At the DFT-r2SCAN level, Ta₂Co₃Ni [R3̄m, #166] shows a calculated band gap E_g of 0.00 eV.

At the TASK level, AcAg₃Sc₂O₆ [P6₃/mcm, #193] shows a calculated TASK lowest direct band gap minus fundamental band gap of 0.00 eV.

According to r²SCAN+U, Cu₄O₃(O₂) [C2/c, #15] has a calculated band gap E_g of 1.15 eV.

At the DFT-r2SCAN level, Ru₂P [Fm3̄m, #225] shows a volume of 13.9 A^3/atom. In experiments on Ru2P (Pnma), the volume is 13.09 Å³/atom (diffraction).